Simulation summary

[TPSS] B11 TiAg, -1.5% uniaxial strain along [100]: V/N = 16.9 Å^3/atom; vs measured: unstrained TiAg (P4/mmm): volume 17.17 Å³/atom (diffraction)
[GGA-PBE] V5Pd9P7 [Amm2]: V/N = 14.2 Å^3/atom
[GGA-PBEsol] trigonal barium silicide [P-3m1, #164], at 2 GPa: V/N = 23.8 Å^3/atom; vs measured: BaSi2 (P-3m1) at ambient pressure: volume 25.20 Å³/atom (diffraction)
[GGA-PBEsol] Ta5VN6 [P-6, #174], +0.5% uniaxial strain along [1-100]: V/N = 10.9 Å^3/atom
[PET-OMat-S (machine-learned potential)] paratellurite (tellurium(IV) oxide), -0.8% biaxial strain in the (001) plane: V/N = 15.5 Å^3/atom; vs measured: unstrained TeO2 (P41212): volume 14.66 Å³/atom (diffraction)
[PBE+U] Sr3LaCoO6 [R-3c, #167]: V/N = 14.7 Å^3/atom
[GGA-PBEsol] InGa5N6 [Cm, #8], +1% biaxial strain in the (001) plane: V/N = 12.1 Å^3/atom
[PET-OMat-S (machine-learned potential)] Co2Cu2InAl [P-6m2]: V/N = 13.5 Å^3/atom
[EAM (force field)] Cu3Mg [P-3m1, #164], at 2 GPa: V/N = 14.6 Å^3/atom
[PET-OMat-S (machine-learned potential)] MgCo3O4 [P2/m, #10], -3.6% uniaxial strain along [010] (remark: doubtful): V/N = 9.7 Å^3/atom
[GGA-PBEsol] WTi3C4 [R-3m, #166], +0.8% biaxial strain in the (10-10) plane: V/N = 10.1 Å^3/atom
[GGA-PBE] δ-tungsten mononitride [P-6m2, #187]: V/N = 10.4 Å^3/atom; vs measured: volume 10.23 Å³/atom (diffraction)
[GGA-PBE] KNbO3 (potassium metaniobate) [Amm2, #38]: V/N = 13.4 Å^3/atom; vs measured: volume 12.94 Å³/atom (diffraction)
[GGA-PBEsol] K2CdF2Cl2 [I4/mmm, #139]: V/N = 25.5 Å^3/atom
[GGA-PBEsol] Hg4Zn4S3Te5 [P3m1, #156], +3.6% uniaxial strain along [1-100]: V/N = 28.1 Å^3/atom
[GGA-PBE] HfZr2CN2 [I4mm]: V/N = 12.3 Å^3/atom
[SCAN] Hf2Nb2TiC5 [I4mm, #107], at 8 GPa: V/N = 11.1 Å^3/atom
[GGA-PBEsol] ordered GaAs0.8Sb0.2 [Imm2, #44], +1% biaxial strain in the (010) plane: V/N = 24.1 Å^3/atom
[GGA-PBEsol] ScHfFe4 [F-43m, #216]: V/N = 13.4 Å^3/atom
[LDA] SnSiGe2 [P3m1], +0.8% biaxial strain in the (0001) plane: V/N = 24.8 Å^3/atom
[PET-OMAD-S (machine-learned potential)] NbTiMo2Si8 [Pm, #6]: V/N = 13.9 Å^3/atom
[GGA-PBE] sulvanite-type copper tantalum selenide: V/N = 23.3 Å^3/atom
[GGA-PBEsol] MgHgZnTe3 [Imm2, #44], +2% uniaxial strain along [010]: V/N = 32.0 Å^3/atom
[GGA-PBE] ordered W0.25Mo0.75N [P2/m, #10] (remark: doubtful: the cells may differ in a second way, such as a distortion that only some of them made, so their differences needn't come from the stated change): V/N = 10.1 Å^3/atom
[PET-OMat-S (machine-learned potential)] cubic strontium tin oxide [Pm-3m, #221]: V/N = 13.9 Å^3/atom; vs measured: SrSnO3 (Pnma): volume 13.13 Å³/atom (diffraction)
[GFN1-xTB (tight binding)] Ga5AlN6 [R3, #146], -1% uniaxial strain along [0001]: V/N = 12.8 Å^3/atom
[MACE-MPA-0 (machine-learned potential)] ZrHf2Si2Ge [Cmmm, #65], at 15 GPa: V/N = 16.4 Å^3/atom
[MACE-MPA-0 (machine-learned potential)] ordered TiGe0.5Si0.5 [P4/mmm, #123]: V/N = 15.0 Å^3/atom
[LDA] ordered Sn0.5Ge0.5O [Cmc2_1, #36]: V/N = 15.3 Å^3/atom
[GGA-PBE] VRe2As6 [P2/m, #10]: V/N = 18.0 Å^3/atom
[PET-MAD-S 1.6+D3(BJ) (machine-learned potential)] monoclinic InSe [C2/m] (remark: doubtful: it relaxed to a cell whose proportions differ from the given one's by over 8%): V/N = 26.9 Å^3/atom
[MACE-MPA-0 (machine-learned potential)] Al2InGa3Sb6 [P31m], +1.2% biaxial strain in the (0001) plane: V/N = 31.3 Å^3/atom